{"compound": "AsP5", "space_group": "No. 8", "method": "HSE06+D3", "lattice constant a [Å]": 10.77, "lattice constant b [Å]": 3.323, "lattice constant c [Å]": 8.150, "density [g/cm³]": 3.105, "mean distance to the nearest neighbour [Å]": 2.238, "β of the conventional cell [°]": 122.6}
{"compound": "Sn2Au2CuAg", "space_group": "No. 67", "method": "PBEsol", "elastic Debye temperature [K]": 199.0}
{"compound": "InCd2CuS4", "space_group": "No. 42", "method": "PBEsol", "calculated band gap [eV]": 0.26}
{"compound": "Zr8Sc(10-10)", "space_group": "No. 191", "system": "7.4 Å slab", "method": "r²SCAN+SOC", "density of states within about 0.2 eV of the Fermi level [states/eV per atom]": 1.654}
{"compound": "MgPbGeSnSe4", "space_group": "No. 74", "method": "PET-OMat-S (machine-learned potential)", "formation energy [eV/atom]": -0.55}
{"compound": "Al2Se3", "space_group": "No. 156", "method": "r²SCAN+rVV10", "volume [Å³/atom]": 22.9, "experimental value": "Al2Se3 (Cc): volume 24.63 Å³/atom (diffraction)"}
{"compound": "Sc5AgS8", "space_group": "I-4m2", "system": "Se substituting for S (next to 4 Sc), 1 in 16", "method": "DD-PBE0", "calculated widest gap near the Fermi level [eV]": 2.437, "calculated gap between filled and empty levels [eV]": 2.437}
{"compound": "ZrSi2", "space_group": "No. 15", "system": "Sb replacing Si (Sb_Si) (next to 2 Si and 6 Zr), 1 out of 20", "method": "PBEsol", "density of states within about 0.4 eV of the Fermi level [states/eV per atom]": 0.314}
{"compound": "W2RuPt", "space_group": "I4/mmm", "system": "(100) surface, 3.9 Å film", "method": "HSE06", "calculated band gap [eV]": 0.00}
{"compound": "Al2Fe6B", "space_group": "No. 189", "system": "neutral Fe monovacancy (V_Fe) (13-fold site), pure-element reservoirs, 27-atom supercell", "method": "HSE06", "remark": "doubtful: it includes the strain energy of another functional's geometry", "formation energy [eV]": 1.56}
{"compound": "PdRh2", "space_group": "No. 164", "system": "neutral Pd monovacancy (V_Pd), simulation box of 27 atoms", "method": "r2SCAN", "mean outward shift of the defect site's first shell of neighbours [Å]": -0.039, "largest shift of a host atom [Å]": 0.067}
{"compound": "ZrTl4S4", "space_group": "No. 12", "system": "P replacing S (P_S) (2-fold site), 1 out of 12", "method": "rVV10", "substitution energy [eV]": 2.43}
{"compound": "PbGeP2O8", "space_group": "No. 15", "system": "neutral P-on-Ge antisite (P_Ge), simulation box of 48 atoms", "method": "PBEsol", "net spin moment of the cell [μB]": 1, "largest spin moment on one atom [μB]": 0.270}
{"compound": "Ag7In2Ga2Sn", "space_group": "Cmmm", "system": "Pt substituting for Ag (next to 8 Ag and 4 Sn), 1 in 14", "method": "HSE06", "substitution energy [eV]": -0.52}
{"compound": "Nb3Ta4C7", "space_group": "No. 166", "method": "rMS-RPBEl", "density of states within about 0.4 eV of the Fermi level [states/eV per atom]": 0.331}
{"compound": "ThPbI2Br4", "space_group": "Cc", "method": "r²SCAN+rVV10", "remark": "doubtful", "electron effective mass [m_e]": 1.06}
{"compound": "SnZr2HfSe8", "space_group": "No. 164", "system": "vanadium replacing Hf, 1 out of 4", "method": "rVV10", "remark": "doubtful: the moment doesn't fit the electron count, so bands are partly filled on this k-mesh", "net spin moment of the cell [μB]": 1.16, "largest spin moment on one atom [μB]": 1.374}
{"compound": "BiScCa2O6(010)", "space_group": "No. 14", "system": "11.5 Å slab", "method": "HSE06", "mean distance to the nearest neighbour [Å]": 2.088, "distance between the film's outermost nuclei [Å]": 10.67, "shortest distance between two atoms [Å]": 1.892}
{"compound": "BaTiO3", "space_group": "C2/m", "method": "HISS+SOC", "calculated smallest direct gap [eV]": 6.233, "experimental value": "BaTiO3 (tetragonal, P4mm): smallest direct gap 3.05 eV (single crystal, 298 K, from k^2 extrapolation, optical absorption edge)"}
{"compound": "BiSnRb", "space_group": "No. 186", "system": "Ca replacing Rb (Ca_Rb), 1 out of 8", "method": "PBEsol", "calculated gap between filled and empty levels [eV]": 0.000}
{"compound": "La4Sc", "space_group": "I4/mmm", "method": "PBEsol", "volume [Å³/atom]": 31.7}
{"compound": "ordered BeHg0.5Zn1.5S3(100)", "space_group": "No. 5", "system": "16.7 Å slab", "method": "MS1", "remark": "doubtful: it includes the strain energy of another functional's geometry", "surface energy [J/m2]": 0.47}
{"compound": "TlRuOCl4", "system": "Se replacing Cl (Se_Cl) in a sheet, 1 out of 16", "method": "optPBE-vdW", "remark": "doubtful: it includes the strain energy of another functional's geometry", "substitution energy [eV]": 1.50}
{"compound": "AlIn2N3", "space_group": "No. 8", "system": "neutral In monovacancy (V_In) (site 2 of 4), simulation box of 36 atoms", "method": "r2SCAN", "net spin moment of the cell [μB]": 3.001}
{"compound": "andalusite (Al2SiO5)", "system": "C replacing O (C_O) (site 4 of 4), 1 out of 20", "method": "r2SCAN", "substitution energy [eV]": 9.05}
{"compound": "In2ZnNiRh4", "space_group": "No. 123", "system": "neutral Rh monovacancy (V_Rh), pure-element reservoirs, 32-atom supercell", "method": "r²SCAN+rVV10", "formation energy [eV]": 1.00}
{"compound": "MoFeGa", "space_group": "P-62m", "system": "neutral Fe vacancy (next to 2 Fe, 6 Ga and 3 Mo), 27-atom cell", "method": "optPBE-vdW", "density of states within about 0.4 eV of the Fermi level [states/eV per atom]": 0.696, "spin polarisation near the Fermi level [%]": 0.52, "net spin moment of the cell [μB]": 1.181, "largest spin moment on one atom [μB]": 0.377}
{"compound": "In3Ga2P2As3", "space_group": "Cm", "system": "Ge substituting for P (next to 2 Ga and 2 In), 1 in 6", "method": "PBEsol", "substitution energy [eV]": 1.16}
{"compound": "Al3CoTi4(010)", "space_group": "No. 8", "system": "4.5 Å slab", "method": "LDA", "remark": "doubtful: it includes the strain energy of another functional's geometry", "surface energy [J/m2]": 2.26}
{"compound": "ZnCuPd3(110)", "space_group": "No. 63", "system": "7.9 Å slab", "method": "r²SCAN+SOC", "surface energy [J/m2]": 1.73}
{"compound": "SnTiHfS6", "space_group": "No. 146", "system": "atomically thin sheet, N = 2 layers", "method": "N12-SX", "remark": "doubtful: the cells may differ in a second way, such as a distortion that only some of them made, so their differences needn't come from the stated change", "calculated smallest direct gap [eV]": 1.834}
{"compound": "SrPtCuZn", "space_group": "R3m", "system": "Ag substituting for Zn, 1 in 8", "method": "r²SCAN+D3(BJ)-ATM", "density of states within about 0.4 eV of the Fermi level [states/eV per atom]": 0.354}